Calculated properties

rVV10 predicts that vanadium diselenide (space group R3m, No. 160) (at a pressure of 4 GPa) (remark: without LO-TO splitting) has a highest Γ-point phonon frequency of 329 cm-1.
HSE predicts that CdPt2Zn (space group Pmmm, No. 47) has a calculated bandgap of 0.00 eV.
r²SCAN predicts that TaNbNi (space group Fmmm) has a V/N of 15.5 A^3/atom.
GGA-PBEsol predicts that SrPb2Se3 (space group P-3m1) has a V/N of 29.1 A^3/atom.
PBE0 predicts that Al3InSb4 (space group P3m1, No. 156) (biaxially strained by +3% in the (11-20) plane, cell otherwise fixed) (remark: without LO-TO splitting) has a highest Γ-point phonon frequency of 308 cm-1.
LDA gives GePt2Si (space group Fm-3m, No. 225) (constrained to the Ru2GeSi lattice) a calculated bandgap of 0.00 eV.
HSE predicts that AlLi2Pt (space group F-43m, No. 216) has a density of states N(E) averaged over approximately EF ± 0.2 eV of 0.297 states/eV per atom and a mean Fermi speed of 9.950 10⁵ m/s.
PET-OMat-S (machine-learned potential) gives ErNaSe2 (space group R-3m, No. 166) a V/N of 25.6 A^3/atom.
GGA-PBEsol predicts that BaB2HfO6 (space group R-3) has a bulk modulus K of 98 GPa.
GW (G0W0 from r2SCAN) gives Ruddlesden–Popper O7Sr3Ti2 (space group I4/mmm, No. 139) a calculated bandgap of 3.73 eV. Experiment gives it a band gap of 3.22 eV (powder, photoelectrochemical photocurrent spectrum).
optB88-vdW gives OPYZn (space group R-3m, No. 166) (+4.5% shear deformation between [1-100] and [11-20]) a calculated bandgap of 0.99 eV.
HSE predicts that Mo (space group Ibam) has a density of states N(E) averaged over approximately EF ± 0.2 eV of 0.857 states/eV per atom.
rVV10 predicts that CdS2Sn (space group Amm2, No. 38) (constrained to the PbSnS2 lattice) has a lowest ω_opt(Γ) (< 0 if imaginary) of -97.08 cm-1.
PET-OMAD-S (machine-learned potential) predicts that Sc2Ti3N4 (space group P-3m1) (remark: doubtful: the cell is unstable against strain in DFT) has a G_VRH of 118.0 GPa, a Hill-averaged Young's modulus of 294.8 GPa, an elastic stiffness c11 of 389.7 GPa, an elastic stiffness c12 of 87.16 GPa, an elastic stiffness c13 of 111.5 GPa and an elastic stiffness c33 of 365.3 GPa.
HSE predicts that Cd5OSe4 (space group I-4m2, No. 119) (constrained to the Cd5OS4 lattice) has a calculated direct gap Eg,dir of 1.374 eV.
PBEsol+SOC gives MnIn (space group P4/mmm) a density of states N(E) averaged over approximately EF ± 0.2 eV of 0.642 states/eV per atom, a largest local spin magnetic moment μ_spin of 2.794 μ_B and a maximum absolute local orbital moment of 0.017 μ_B.
MS-B86bl gives Ni3RuSi8 (space group Pm-3m, No. 221) a density of states N(E) averaged over approximately EF ± 0.4 eV of 0.226 states/eV per atom.
GGA-PBEsol gives Pt2ScZn3 (space group P6/mmm, No. 191) a density of states N(E) averaged over approximately EF ± 0.2 eV of 0.548 states/eV per atom, a G_VRH of 53.89 GPa, a Hill-averaged Young's modulus of 144.2 GPa, an elastic stiffness c11 of 207.4 GPa, an elastic stiffness c12 of 113.3 GPa and an elastic stiffness c13 of 104.4 GPa.
r²SCAN predicts that Ag4Ge2S2Te3Se (space group P1) has a heat of formation of -0.16 eV per atom.
HISS predicts that tantalum diantimonide (space group P4/nmm, No. 129) has a calculated bandgap of 0.00 eV. In experiments on TaSb2 (C2/m), the band gap is 0 eV (a metal, no gap).
evGW0@PBEsol gives α-cristobalite silicon dioxide (space group P41212, No. 92) (biaxially strained by +1% in the (001) plane, cell otherwise fixed) a calculated direct gap Eg,dir of 8.970 eV. As measured, unstrained SiO2 (P42/mnm) has an optical gap of 8.75 eV (single crystal, 290 K, optical absorption threshold).
HSE gives GaInMn2 (space group P4/mmm, No. 123) a bulk modulus K of 67 GPa.
r²SCAN gives GaInN4Sc2 (space group P2/m, No. 10) a calculated bandgap of 2.00 eV.
GGA-PBEsol predicts that Cl2PZn2 (space group C2/m, No. 12) (constrained to the Hg2PCl2 lattice) (remark: without LO-TO splitting) has a highest Γ-point phonon frequency of 391 cm-1.
r²SCAN gives Ir3In2Al (space group P4/mmm) (+1.2% biaxial strain in the (001) plane) a unit cell dimension a of 3.054 angstrom, a cell parameter along the c axis of 10.17 angstrom, a density ρ of 14.59 g cm⁻³, an average distance from each atom to its closest neighbor of 2.704 angstrom, a distance from aluminum to the closest atom in its first coordination shell of 2.611 angstrom and a maximum distance from Al to its first-shell neighbors of 2.611 angstrom.
GGA-PBEsol predicts that CuAu-type copper indium diselenide (remark: doubtful) has a c-axis lattice thermal conductivity at 300 K of 7.742 W/m-K. In experiments on CuInSe2 (chalcopyrite, I-42d), the thermal conductivity is 3.7 W/(m K) (300 K).
GGA-PBEsol predicts that As2Ga3P (space group Imm2, No. 44) has a calculated direct gap Eg,dir of 0.846 eV.
GGA-PBEsol gives F3GaRb (space group P-1, No. 2) a calculated bandgap of 4.82 eV.
GGA-PBEsol predicts that Ti5TaAl2C4 (space group P3m1) has a lowest ω_opt(Γ) (< 0 if imaginary) of 70.43 cm-1, an ab-plane electron-phonon resistivity at 300 K of 27.67 uOhm cm, a phonon-limited resistivity along the c axis at 300 K of 101.4 uOhm cm, an electron-phonon coupling strength λ of 0.302 and a mean free path of electrons at 300 K of 7.657 nm.
SCAN+rVV10 gives HgS2Zn (space group P-4m2, No. 115) a mixing energy relative to ZnS and HgS in the F-43m structure of 16.52 meV/atom.
GGA-PBEsol predicts that NiWF6 (space group R-3) has a heat of formation of -2.10 eV per atom.
TM gives MnNiP4 (space group P2/m, No. 10) (remark: doubtful: it includes the strain energy of another functional's geometry) a heat of formation of -0.49 eV per atom.